Na2H6SnO6 (R-3): calculated and measured properties

Lattice constant c. In the lab it is 14.188 Å, 14.191 Å (single crystal, single-crystal X-ray diffraction), 14.2 Å (Na2Sn(OH)6 type) and 14.13 Å (hexagonal, single crystal). Calculations give 14.01 Å with PBE+D3(BJ).

Density. Measurements give 3 g/cm³ (hexagonal, single crystal), 3.06 g/cm³ and 3.03 g/cm³ (given as specific gravity). Calculations give 3.19 g/cm³ with r2SCAN+rVV10, 3.081 g/cm³ with PBE+D3(BJ) and 3.1 g/cm³ with DFT-r2SCAN.

Lattice constant a. In the lab it is 5.951 Å (single crystal, single-crystal X-ray diffraction), 5.956 Å (hexagonal, single crystal), 5.963 Å and 5.96 Å (Na2Sn(OH)6 type). Calculations give 5.963 Å with PBE+D3(BJ).